crystal  space group  system  experimental value  functional  remark  calculated minimum vertical band gap [eV]
tetragonal PbTiO3  P4mm  +1.6% biaxial strain in the (001) plane  -  GW (G0W0 from PBE)  -  3.589
trigonal Cd3MgO4  P3m1  -  -  GGA-PBEsol  doubtful: the gap is so narrow that the bands may be crossed or inverted  0.098
monoclinic In3ScO6  Cm  -  -  HSE  -  3.537
wurtzite BP  -  uniaxial ε_[11-20] = +3%, ε⊥ = 0  BP (F-43m): smallest direct gap 4.25 eV (film, photo- and electroreflectance)  r²SCAN  -  2.521
trigonal Al2GaInP4  P3m1  (0001)-plane biaxial strain: +3%  -  GW (G0W0 from PBE)  -  1.534
tetragonal NbSn2ScO6  P4/mmm  -  -  GGA-PBE  -  1.074
rhombohedral AlGaN2  R3m  -  -  PBE0@PBE  -  4.670
epsilon-FeSi  -  -  smallest direct gap 0.08 eV (single crystal, 4.2 K, infrared reflectivity and THz spectroscopy)  r2SCAN+SOC  -  0.307
monoclinic HfSi2O6  C2  -  -  B3LYP  -  7.361
tetragonal HgZn2Te3  I-4m2  -  -  revPBE  -  0.601
monoclinic Zn3Cd4MgO8  Pm  -  -  r²SCAN  -  0.686
cubic ZrO2  -  -  ZrO2 (monoclinic, P21/c): smallest direct gap 5.3 eV (electron energy loss spectroscopy)  r²SCAN  -  4.272
LaSi2NbO8  I-4m2  +2.4% biaxial strain in the (100) plane, other dimensions held  -  HSE06@PBE  -  4.112
monoclinic TaAl2SbO8  Cm  -  -  PBE0@PBE  -  5.682
α-BeSO4  -  -  -  TPSS  -  7.393
BaMgC2O6  R-3m  -  -  HSE06@PBE  -  6.261